Computed values

* orthorhombic InS: DFT-PBEsol (remark: without LO-TO splitting) ω_max(Γ) 318 cm-1 [measured: highest zone-centre phonon = 317.6 cm⁻¹ (single crystal, 300 K, Raman scattering)]